NiAlAs (F-43m, cubic) by LDA => heat of formation -0.45 eV per atom
Ti4MoCo3 (P4/mmm, tetragonal) by EAM (force field) => stiffness matrix element C44 86.82 GPa, Hill-averaged Poisson ratio 0.343, polycrystalline P-wave velocity 5.546 km s⁻¹, S-wave velocity of the polycrystalline material 2.712 km s⁻¹, Θ_D (elastic) 368.6 K
Ba2SnNbO6 (Fm-3m, cubic), on the lattice of Ba2SnBiO6 by LDA (VWN) => calculated band gap 0.00 eV
RbLiCdSe2 (I-4m2, tetragonal) by HSE06 => calculated E_g^dir 2.460 eV
CdHgTe2 (I-42d) by vdW-DF3-opt2 => volume 35.6 Å³/atom
PbSiS4 (I-4, tetragonal) by PBEsol => directional harmonic mean hole mass ⟨1/m_h*⟩⁻¹ 0.614 m0, polycrystalline shear modulus in the Voigt-Reuss-Hill approximation 9.52 GPa, E_Hill 23.76 GPa, stiffness matrix element C11 28.43 GPa, stiffness matrix element C12 0.76 GPa
ordered Ga0.75Al0.25P0.75Sb0.25 (Amm2, orthorhombic) by GFN1-xTB (tight binding) => wavenumber of the lowest-lying optical phonon at the Brillouin zone centre (negative if imaginary) 35.88 cm-1
Mg2CdHgTe4 (P3m1) by PBEsol => electron effective mass 0.07 m0
ordered AlP0.5Sb0.5 (Cm, monoclinic) by r2SCAN => wavenumber of the lowest-lying optical phonon at the Brillouin zone centre (negative if imaginary) 61.09 cm-1
Ge3C (P6_3mc, hexagonal) by r2SCAN => D(E) averaged from about 0.2 eV below to about 0.2 eV above E_F 0.128 states/eV per atom
NaInH4 (Cmcm, orthorhombic) by r2SCAN+D3(BJ)-ATM => volume 14.5 Å³/atom
Cu2Sb-type MnAlGe (P4/nmm), at 20 GPa by r2SCAN => ΔV/V_0 -12.00 %
Ag3PtCu2Al2 (Fmmm, orthorhombic) by PBEsol (remark: doubtful: the cell and its end members may not have kept one structure) => E_mix (ref. Pt2CuAl and Ag2CuAl, both P4/mmm) 13.27 meV/atom
CuGePTe (R3m, rhombohedral) by PET-OMAD-S (machine-learned potential) => wavenumber of the lowest-lying optical phonon at the Brillouin zone centre (negative if imaginary) 48.35 cm-1
CsBaBr3 (Pnma, orthorhombic) by HISS => calculated band gap 6.05 eV
tetragonal perovskite KNbO3 by r2SCAN+D3(BJ)-ATM (remark: without LO-TO splitting) => highest optical phonon frequency at Γ 610 cm-1; vs measured: KNbO3 (orthorhombic perovskite, Amm2): highest zone-centre phonon 600 cm⁻¹ (ceramic, 300 K, Raman)